Simulation summary

We ran LDA on orthorhombic TiHfPbSrO6 in Pmmm, no. 47 (+1.5% biaxial strain in the (001) plane) and found that its calculated smallest direct gap is 2.305 eV.

When Ta2O5 in I4/mmm is calculated with HSE06@PBE, the calculated smallest direct gap is 3.441 eV. In experiments on Ta2O5 (Amm2), the band gap is 4.0 eV (powder, diffuse reflectance).

We ran HSE06@PBE on orthorhombic ZnBa2Sb2 in Ibam, no. 72 (+1% biaxial strain in the (001) plane) and found that its calculated smallest direct gap is 0.988 eV.

We ran rSCAN on tetragonal SnBaCs2I6 in P4/m, no. 83 and found that its calculated smallest direct gap is 1.788 eV.

We ran HSE06@PBE on tetragonal Hf2CaPbO6 in P4/mmm, no. 123 (at 1.5 GPa) and found that its calculated smallest direct gap is 4.635 eV.

We ran HSE on trigonal HfSi3C4 in P3m1, no. 156 (at 1.5 GPa) and found that its calculated smallest direct gap is 1.613 eV.

When polar orthorhombic zirconia is calculated with GGA-PBE, the calculated smallest direct gap is 3.963 eV. When ZrO2 (monoclinic, P21/c) is measured, the smallest direct gap is 5.3 eV (electron energy loss spectroscopy).

When trigonal Sn2S3Se in P3m1, no. 156 (+1.5% biaxial strain in the (0001) plane) is calculated with HSE06@PBE, the calculated smallest direct gap is 1.655 eV.